| Compound | Symmetry | Case | experimental value | Functional | Remark | Result |
|---|---|---|---|---|---|---|
| Pd7Ni5 | C2/m, No. 12 | neutral Ni vacancy defect (VNi), Ni-rich growth conditions | - | r²SCAN | - | formation energy 0.88 eV |
| Al5LiO2N4 | P2/m, No. 10 | - | - | r²SCAN | - | formation energy from the elements -2.06 eV/atom |
| Ti2AgN | P4/nmm | - | - | r²SCAN | the magnetic order is undecided | magnetic moment 0.12 μB/atom |
| MgGdBO4 | Pnma, No. 62 | - | - | HSE06 | - | calculated band gap 6.34 eV |
| Bi4O7 | P-1 | - | volume = 15.47 Å³/atom (diffraction) | r²SCAN | - | volume per atom 15.6 Å³ per atom |
| Pt5Te6 | R-3m, No. 166 | - | - | r2SCAN+D4 | - | rigidity modulus 31 GPa; E 79 GPa |
| NbUB2 | Cmcm, No. 63 | spin-unpolarized | - | r²SCAN | - | formation energy from the elements -0.28 eV/atom |
| Al2OsFeTa2 | P4/mmm, No. 123 | (103) surface | - | r²SCAN | - | E_surf 1.96 J/m^2 |